DFT results

| compound | space group | theory | volume [Å³ per atom] | lab value |
|---|---|---|---|---|
| Pr5Os2Ag | I4/mcm, #140 | DFT-r2SCAN | 28 | - |
| NiTi6N4 | Cmcm | DFT-r2SCAN | 11 | - |
| Cd2Ta2O7 | Fd-3m, #227 | DFT-HSE06 | 13 | volume 12.71 Å³/atom (diffraction) |
| Y3Au4Zn2 | Imm2 | DFT-r2SCAN | 21 | - |
| D022 HfAl3 | I4/mmm, #139 | DFT-r2SCAN | 17 | - |
| In3Se2S2 | C2/m, #12 | DFT-r2SCAN | 24 | - |
| HgBiAs | R3m, #160 | r2SCAN+rVV10 | 29 | - |
| CaLaCrTiO6 | Cm, #8 | DFT-r2SCAN | 11 | - |
| Ra2Si | Pnma, #62 | DFT-HSE06 | 42 | - |
| CuAu-I GaAlAs2 | - | r2SCAN+rVV10 | 23 | - |
| Ba5Sb2O2 | Ima2, #46 | DFT-r2SCAN | 35 | - |
| TaFeP | Pnma, #62 | DFT-r2SCAN | 12 | - |
| NiCuSb2 | P-3m1, #164 | DFT-r2SCAN | 18 | volume 18.26 Å³/atom (diffraction) |
| Ta6AlC4 | Cmcm, #63 | DFT-r2SCAN | 13 | - |
| Ge5Te6 | C2/m, #12 | DFT-r2SCAN | 28 | - |
| VAl2 | I41/amd, #141 | DFT-r2SCAN | 14 | - |
| Mg3Pd4Au | Cmmm, #65 | DFT-r2SCAN | 16 | - |
| ZnCr3(SO4)6 | R3, #146 | r2SCAN+U | 12 | - |
| B2 NiGa | - | DFT-r2SCAN | 12 | volume 12.09 Å³/atom (diffraction) |
| ZrIr | Cmcm | DFT-r2SCAN | 18 | ZrIr (Pm-3m): volume 18.26 Å³/atom (diffraction) |
| VMo3 | Fm-3m, #225 | DFT-r2SCAN | 15 | - |
| CuMg2InS4 | I-42m | HSEsol | 22 | - |
| NiPdGe | P4/nmm, #129 | DFT-r2SCAN | 13 | - |
| GaAlTe3 | Cc | DFT-r2SCAN | 32 | - |